Computed values

Within PBE, a Pb-on-Ga substitution in gallium scandium aluminum nitride Ga₃ScAl₂N₆ in P31m (16.7% Pb doping) is found to have a theoretical largest spacing between adjacent energy levels near the Fermi level of 0.980 eV and a theoretical energy separation between the highest filled and lowest empty states of 0.000 eV.
Within PBEsol, a neutral B vacancy in NaMgBO3 in C2/c (36-atom cell) is found to have a theoretical largest spacing between adjacent energy levels near the Fermi level of 3.210 eV and a theoretical energy separation between the highest filled and lowest empty states of 0.261 eV.
ZrGeTe₄ in Cmc2₁ was studied in HSE06, where its theoretical largest spacing between adjacent energy levels near the Fermi level equals 1.005 eV and its theoretical energy separation between the highest filled and lowest empty states equals 1.005 eV. As measured, it has a band gap of 0.5 eV (photoresponse onset).
InAlSeTe in P3m1 was studied in rev-vdW-DF2, where its theoretical largest spacing between adjacent energy levels near the Fermi level equals 0.337 eV and its theoretical energy separation between the highest filled and lowest empty states equals 0.337 eV.
Cu substituting for Be in BeI2 in C2/c (1 in 10) was studied in PBE+D3(BJ), where its theoretical largest spacing between adjacent energy levels near the Fermi level equals 3.307 eV and its theoretical energy separation between the highest filled and lowest empty states equals 0.000 eV.
GeSiO₄ in P2₁/c was studied in HSE06@PBE, where its theoretical largest spacing between adjacent energy levels near the Fermi level equals 4.979 eV and its theoretical energy separation between the highest filled and lowest empty states equals 4.979 eV.
Cu₂O (copper(I) oxide) in Pn3̄m was studied in PBE0, where its theoretical largest spacing between adjacent energy levels near the Fermi level equals 2.708 eV and its theoretical energy separation between the highest filled and lowest empty states equals 2.708 eV. Measurements on it find a band gap of 2.16 eV.
A neutral Te-site vacancy in InGaSeTe in R3m (28-atom supercell, +1% in-plane biaxial strain, (0001)-oriented in the ordered crystal's frame) was studied in HSE06@PBE, where its theoretical largest spacing between adjacent energy levels near the Fermi level equals 0.579 eV and its theoretical energy separation between the highest filled and lowest empty states equals 0.579 eV.
A neutral native Al interstitial in low kalsilite (KAlSiO₄) (supercell size: 42 atoms) was studied in HSE06@PBE, where its theoretical largest spacing between adjacent energy levels near the Fermi level equals 2.548 eV, its theoretical energy separation between the highest filled and lowest empty states equals 2.276 eV, its net spin magnetisation per cell equals 1 μ_B and its maximum spin magnetic moment on a single atom equals 0.261 μ_B.
Within HSE06, a neutral In vacancy in Y3ScIn2N6 in Pmmm (24-atom cell) (remark: doubtful: the moment doesn't fit the electron count, so bands are partly filled on this k-mesh) is found to have a theoretical largest spacing between adjacent energy levels near the Fermi level of 1.263 eV, a theoretical energy separation between the highest filled and lowest empty states of 0.000 eV, a net spin magnetisation per cell of 2.5 μ_B and a maximum spin magnetic moment on a single atom of 0.571 μ_B.
Within HSE03, a Mo-on-In substitution in corundum-type indium(III) oxide (on 1 of 16 sublattice sites) (remark: doubtful: the moment doesn't fit the electron count, so bands are partly filled on this k-mesh) is found to have a theoretical largest spacing between adjacent energy levels near the Fermi level of 2.297 eV, a theoretical energy separation between the highest filled and lowest empty states of 0.000 eV, a net spin magnetisation per cell of 2.833 μ_B and a maximum spin magnetic moment on a single atom of 1.646 μ_B. In the lab, undoped In2O3 (corundum type, R-3c) shows a band gap of 3.0 eV (approximate).
Within PBEsol, a F-on-O substitution (site 5 of 6) in hafnium titanium oxide HfTi₃O₈ in Amm2 (6.25% F doping) is found to have a theoretical largest spacing between adjacent energy levels near the Fermi level of 2.889 eV and a theoretical energy separation between the highest filled and lowest empty states of 0.000 eV.
Neutral Ge on the Si site (site 1 of 7) in GeSi₇ in Pm (supercell size: 32 atoms) was studied in PBE0@PBE, where its theoretical largest spacing between adjacent energy levels near the Fermi level equals 1.421 eV and its theoretical energy separation between the highest filled and lowest empty states equals 1.421 eV.
Within HSEsol, gray selenium (Se) (ε_biaxial = +1.6%, strain plane (0001)) is found to have a theoretical largest spacing between adjacent energy levels near the Fermi level of 1.248 eV and a theoretical energy separation between the highest filled and lowest empty states of 1.248 eV. As measured, unstrained Se (P3121) has a band gap of 1.74 eV.
Within HSE06@PBE, neutral Al on the In site (7-fold site) in indium gallium aluminum oxide In₂GaAlO₆ in Cm (supercell size: 30 atoms) is found to have a theoretical largest spacing between adjacent energy levels near the Fermi level of 3.416 eV and a theoretical energy separation between the highest filled and lowest empty states of 3.416 eV.
Ti₂Pt₂GeSi in R3m ((0001) biaxial strain ε = -0.8% (a {111} plane of the underlying cubic structure)) was studied in PBE, where its theoretical largest spacing between adjacent energy levels near the Fermi level equals 0.839 eV and its theoretical energy separation between the highest filled and lowest empty states equals 0.839 eV.
Within HSEsol, a Cd-on-Al substitution (site 2 of 3) in gallium aluminum nitride GaAlN₂ in Cm (on 1 of 9 sublattice sites) is found to have a theoretical largest spacing between adjacent energy levels near the Fermi level of 2.996 eV, a theoretical energy separation between the highest filled and lowest empty states of 0.000 eV, a net spin magnetisation per cell of 1 μ_B and a maximum spin magnetic moment on a single atom of 0.238 μ_B.
A Sn-on-In substitution in zinc-blende indium(III) phosphide (3.7% Sn doping) was studied in PBEsol, where its theoretical largest spacing between adjacent energy levels near the Fermi level equals 0.257 eV and its theoretical energy separation between the highest filled and lowest empty states equals 0.000 eV. In experiments on undoped InP (F-43m), the band gap is 1.3 eV (300 K).
A neutral native Ge interstitial in phenacite-type germanium(IV) nitride (supercell size: 42 atoms) was studied in PBEsol0 (remark: doubtful: the moment doesn't fit the electron count, so bands are partly filled on this k-mesh), where its theoretical largest spacing between adjacent energy levels near the Fermi level equals 2.193 eV, its theoretical energy separation between the highest filled and lowest empty states equals 0.000 eV, its net spin magnetisation per cell equals 1.5 μ_B and its maximum spin magnetic moment on a single atom equals 0.476 μ_B.
Within PBE, gamma-tungsten(VI) oxide is found to have a theoretical largest spacing between adjacent energy levels near the Fermi level of 1.211 eV and a theoretical energy separation between the highest filled and lowest empty states of 1.211 eV. In the lab, it shows a band gap of 2.8 eV (n-type).
Within WC, an Ag-on-Cd substitution (next to 2 S and 2 Se) in Cd₅S₃Se₂ in I4̄m2 (10% Ag doping) is found to have a theoretical largest spacing between adjacent energy levels near the Fermi level of 0.459 eV and a theoretical energy separation between the highest filled and lowest empty states of 0.000 eV.
Within LDA, a neutral O-site vacancy (next to 1 Cd and 3 In) in indium gallium cadmium oxide InGaCdO₄ in R3m (supercell size: 28 atoms) is found to have a theoretical largest spacing between adjacent energy levels near the Fermi level of 0.875 eV and a theoretical energy separation between the highest filled and lowest empty states of 0.875 eV.
Within revPBE, a neutral Ta-on-Lu antisite (site 1 of 2) in Lu2TaNbO8 in P2 (24-atom cell) is found to have a theoretical largest spacing between adjacent energy levels near the Fermi level of 3.271 eV and a theoretical energy separation between the highest filled and lowest empty states of 0.000 eV.
A neutral Si vacancy in Ge2Si in I-4m2 (30-atom cell) was studied in PBE, where its theoretical largest spacing between adjacent energy levels near the Fermi level equals 0.210 eV and its theoretical energy separation between the highest filled and lowest empty states equals 0.000 eV.